First-principles data

Compound, Space group, System, Functional, Remark, Result, observed
CoCuAl2, P4/mmm, -, DFT-PBE, -, magnetic moment per atom 0.1 μB/atom, -
ordered Si1.25Ge1.75N4, P1, "neutral N vacancy (V_{N}) (site 15 of 16), relative to the pure elements, supercell of 28 atoms", MACE-MPA-0 (machine-learned potential), -, energy of formation 2.9 eV, -
double perovskite Ba2CaOsO6, -, -, DFT-PBE, -, electronic DOS in a window of about ±0.4 eV centered on the Fermi energy 0.388 states/eV per atom; electron spin polarization in an energy window around E_F 64.52 %; largest atomic spin magnetic moment 1.279 μB, -
PbAs2O6, P-31m, -, DFT-PBE, -, ε_s 19, -
hexagonal diamond Sn, P63/mmc, "(0001) surface, 11.3 Å film, hydrogen-capped", SevenNet-l3i5 (machine-learned potential), -, excess energy per unit surface area vs. the bulk and free H2 molecules 0.653 J m-2, -
In2Te2S, Cm, -, DFT-PBE, -, average distance between Te and its 2 nearest neighbours 2.808 Å; average distance between S and its 2 nearest neighbours 2.579 Å, -
Cu2O, Pn-3m, "(111) surface, 4.9 Å film", HSE03, -, computed energy gap 1.8 eV, bulk Cu2O (Pn-3m): band gap = 2.1 eV (298 K)
defect chalcopyrite zinc indium telluride, -, -, PET-OMAD-S (machine-learned potential), -, ΔE_f -0.3 eV atom⁻¹, -
ordered GaTe0.5S0.5, -, ultrathin sheet, DFT-PBEsol, doubtful, ionization energy 5.5 eV, -
IrSi, P213, -, DFT-PBEsol, -, lattice parameter a 4.729 Å; volumetric mass density 13.84 g/cc; average nearest-neighbor distance 2.468 Å; closest atom–atom distance 2.468 Å, IrSi (Pnma): density = 13.1 g/cm³
Bi2InSb3Te9, Cm, "ultrathin sheet, 1 monolayer", PET-OMAD-S+D3(BJ) (machine-learned potential), -, ΔE_f 0.0 eV atom⁻¹, -
Al3PAs2 (0 1 0) surface, Cc, 6.0 Å slab, DFT-PBEsol, -, average nearest-neighbor distance 2.378 Å; extent of the slab's atomic coordinates along the surface normal 4.491 Å; closest atom–atom distance 2.330 Å, -
ordered AlAs0.25Sb0.75 (11-20) surface, R3m, 6.4 Å slab, DFT-r2SCAN, -, average nearest-neighbor distance 2.577 Å; extent of the slab's atomic coordinates along the surface normal 4.921 Å; closest atom–atom distance 2.418 Å, -
NaNbO3, R3c, "(11-20) surface, 8.1 Å film", PET-OMat-S+D3(BJ) (machine-learned potential), -, surface energy per unit area 1.2 J m-2, -
rock-salt HfC, Fm-3m, -, CHGNet 0.3.0 (machine-learned potential), -, G_H 89.52 GPa; polycrystalline Young's modulus (Hill) 238.6 GPa; C11 373.4 GPa; C12 169.8 GPa; C44 82.16 GPa; Poisson's ratio (Voigt–Reuss–Hill average) 0.333, "shear modulus = 193 GPa (300 K), Young's modulus = 461 GPa (B1 NaCl, 298 K), C11 = 500 GPa (B1 NaCl, 298 K), C12 = 114 GPa (B1 NaCl, 298 K), C44 = 180 GPa (B1 NaCl, 298 K), Poisson's ratio = 0.166 (ceramic)"
HfZrGeSiO8, I-4, -, LAK, doubtful: it includes the strain energy of another functional's geometry, ΔE_f -3.2 eV atom⁻¹, -
TiTaO4, Cmmm, -, DFT-PBEsol, -, lattice parameter a 6.619 Å; unit-cell parameter b 6.748 Å; unit-cell edge length c 2.983 Å; volumetric mass density 7.299 g/cc; average nearest-neighbor distance 1.997 Å; average distance between Ta and its 6 nearest neighbours 2.012 Å, -
B2 cobalt aluminide, Pm-3m, "Ga-for-Al substitution (Ga_{Al}), sublattice concentration 1/16", DFT-PBEsol, -, lattice parameter a 2.824 Å; average bond length at the dopant site (8 nearest neighbors) 2.444 Å; relative variation of the volume per atom 0.097 %, -
TiSi3O8, Cmmm, -, PBE0, -, computed largest energy gap near the Fermi level 4.385 eV; computed energy gap between occupied and unoccupied states 4.385 eV, -
Ti2N, R-3m, -, DFT-PBEsol, -, ΔE_f -1.4 eV atom⁻¹, "Ti2N (P42/mnm): formation enthalpy = -397.4 kJ/mol, or -1.373 eV/atom (handbook value quoted as experimental)"
wurtzite gallium arsenide, P6_3mc, "ε_biaxial = -1.2%, strain plane (0001)", DFT-PBE, -, lattice parameter a 4.001 Å; unit-cell edge length c 6.696 Å, "unstrained GaAs (P63mc): a = 3.989, c = 6.564 Å (powder)"
monoclinic zirconia (0 0 1) surface, P2_1/c, 7.8 Å slab, HSE06@PBE, -, ionization energy 8.4 eV, -
ordered InAs0.4Sb0.6 (11-20) surface, R3m, 9.0 Å slab, DFT-PBEsol, -, E_vac − E_CBM 3.9 eV, -
ZrTaN2 (0 1 0) surface, C2/m, 4.6 Å slab, DFT (LDA), -, computed energy gap 0.0 eV, -
ScInGaN3 (11-20) surface, P3m1, 7.9 Å slab, DFT-r2SCAN, doubtful: it includes the strain energy of another functional's geometry, surface energy per unit area 2.2 J m-2, -
ordered Hf0.5Zr0.5O2 (1 0 0) surface, Cmmm, 13.7 Å slab, DFT-PBEsol, -, surface energy per unit area 1.0 J m-2, -
Zn2SSe, P63mc, -, Stillinger-Weber (force field), -, cell volume per atom 21 Å^3/atom, -
ordered Hf0.5Zr0.5H2, Imma, "neutral H vacancy (V_{H}) (next to 6 H, 3 Hf and 1 Zr), supercell of 24 atoms", DFT-r2SCAN, -, average outward breathing displacement of the defect's nearest neighbours -0.014 Å; max. displacement of host atoms 0.038 Å, -
H2CoO2, C2/m, "neutral H vacancy (V_{H}), supercell of 30 atoms", LDA+U, -, net μ_spin per cell 1 μB; largest atomic spin magnetic moment 3.073 μB, -
ordered W0.5Mo0.5O3, Amm2, -, DFT (LDA), doubtful: the gap is so narrow that the bands may be crossed or inverted, computed energy gap 0.1 eV, -
PdNiSi2, -, "thin film exposing the (010) face, film thickness ~11 Å, plane indexed on the ordered lattice, Sn replacing the outermost Si atoms", DFT-PBEsol, -, computed energy gap 0.0 eV, -
TiMo3C2N2, P-3m1, "Se-for-C substitution (Se_{C}), sublattice concentration 1/8", DFT-r2SCAN, -, electronic DOS in a window of about ±0.4 eV centered on the Fermi energy 0.343 states/eV per atom, -